First-principles data

When Si (Fd-3m) is measured, the volume is 20.02 Å³/atom (diffraction).
Q: What does DFT (PBE) give for silicon (Si) [C2/m, no. 12]?
A: The average volume per atom is 21.3 A^3/atom.